Calculated properties

formula	space group	expt.	method	remark	result
GdAs23Te12Se24	Cm	-	r2SCAN+D3	the magnetic order is undecided	largest atomic moment 7.01 μB; magnetisation 0.05 T; lead of parallel spins over the best other order 0.0 meV per magnetic atom
HgIn31O48	P-1	-	r²SCAN	the magnetic order is undecided	largest atomic moment 0.22 μB; magnetisation 0.01 T; lead of parallel spins over the best other order 0.0 meV per magnetic atom
Hf2TaOs	Fm-3m	-	r²SCAN	-	largest atomic moment 1.05 μB; magnetisation 0.00 T; size of the spin polarisation at Fermi level 0.00 %; lead of parallel spins over the best other order -61 meV per magnetic atom
Gd4Mn3O12	P-1	-	r²SCAN	-	largest atomic moment 6.84 μB; magnetisation 0.00 T; lead of parallel spins over the best other order -7.6 meV per magnetic atom
LiZnFeMo3O8	R3m	-	r²SCAN	-	largest atomic moment 3.31 μB; magnetisation 0.00 T; lead of parallel spins over the best other order -5 meV per magnetic atom
Sr2Am2O5	Cmcm	-	r²SCAN	the magnetic order is undecided	largest atomic moment 5.35 μB; magnetisation 0.94 T; lead of parallel spins over the best other order 1 meV per magnetic atom
Mn3Si2O(PO4)6	P-31c	-	r2SCAN+U	-	largest atomic moment 2.61 μB; magnetisation 0.00 T; lead of parallel spins over the best other order -7 meV per magnetic atom
Ni11Pt20Cu4Au4Zn3	Cmmm	-	r²SCAN	the magnetic order is undecided	largest atomic moment 1.11 μB; magnetisation 0.32 T; size of the spin polarisation at Fermi level 45 %; lead of parallel spins over the best other order -1 meV per magnetic atom
NaLiCa2Mn2V4(PO4)6	P1	-	r2SCAN+U	-	largest atomic moment 4.31 μB; magnetisation 0.00 T; lead of parallel spins over the best other order -39 meV per magnetic atom
Cs3Gd2I9	P6_3/mmc	-	r2SCAN+rVV10	the magnetic order is undecided	largest atomic moment 7.00 μB; magnetisation 0.00 T; lead of parallel spins over the best other order -1 meV per magnetic atom
copper metavanadate (CuV2O6)	P-1	ordered moment 0.7 μB (triclinic, for Cu, 0 K, powder neutron diffraction with NMR extrapolation)	r2SCAN+U	the magnetic order is undecided	largest atomic moment 0.65 μB; magnetisation 0.00 T; lead of parallel spins over the best other order 0.0 meV per magnetic atom
Lu3Ni25	P3m1	-	r²SCAN	-	largest atomic moment 0.75 μB; magnetisation 0.45 T; size of the spin polarisation at Fermi level 70 %; lead of parallel spins over the best other order 11 meV per magnetic atom
CrOF	Pmmn	-	r2SCAN+U+rVV10	-	largest atomic moment 2.45 μB; magnetisation 0.00 T; lead of parallel spins over the best other order -1 meV per magnetic atom
TiMnAl	Imma	-	r²SCAN	-	largest atomic moment 3.09 μB; magnetisation 0.42 T; size of the spin polarisation at Fermi level 29 %
copper aluminate (CuAl2O4)	I4_1/amd	-	r2SCAN+U	-	largest atomic moment 0.75 μB; magnetisation 0.00 T; lead of parallel spins over the best other order -4 meV per magnetic atom
W18MoS35	P3m1	-	r2SCAN+rVV10	the magnetic order is undecided	largest atomic moment 1.72 μB; magnetisation 0.02 T; lead of parallel spins over the best other order -1 meV per magnetic atom
MgFe17Hg4Zn4	P4/m	-	r²SCAN	-	largest atomic moment 2.96 μB; magnetisation 1.50 T; size of the spin polarisation at Fermi level 51 %; lead of parallel spins over the best other order 28 meV per magnetic atom
WCoP	P-62m	-	r²SCAN	the magnetic order is undecided	largest atomic moment 0.09 μB; magnetisation 0.03 T; size of the spin polarisation at Fermi level 14 %; lead of parallel spins over the best other order 0.0 meV per magnetic atom
VW3Hg	P4/nmm	-	r²SCAN	-	largest atomic moment 1.62 μB; magnetisation 0.24 T; size of the spin polarisation at Fermi level 21 %; lead of parallel spins over the best other order 24 meV per magnetic atom
Ca5Mn2O8	Immm	-	r2SCAN+U	-	largest atomic moment 4.33 μB; magnetisation 0.00 T; lead of parallel spins over the best other order -1 meV per magnetic atom
HfTi2Hg4	I4mm	-	r²SCAN	the magnetic order is undecided	largest atomic moment 1.04 μB; magnetisation 0.00 T; size of the spin polarisation at Fermi level 4 %; lead of parallel spins over the best other order -4 meV per magnetic atom
Sc6NbTe7I7	R32	-	r2SCAN+D4	the magnetic order is undecided	largest atomic moment 1.33 μB; magnetisation 0.03 T; lead of parallel spins over the best other order 0.0 meV per magnetic atom
Ti6ZnSb	Pm-3	-	r2SCAN+rVV10	the magnetic order is undecided	largest atomic moment 0.69 μB; magnetisation 0.10 T; size of the spin polarisation at Fermi level 10 %; lead of parallel spins over the best other order -7 meV per magnetic atom
CsTi3Pb2Bi3	P-3m1	-	r2SCAN+rVV10	the magnetic order is undecided	largest atomic moment 0.71 μB; magnetisation 0.10 T; size of the spin polarisation at Fermi level 37 %; lead of parallel spins over the best other order 1 meV per magnetic atom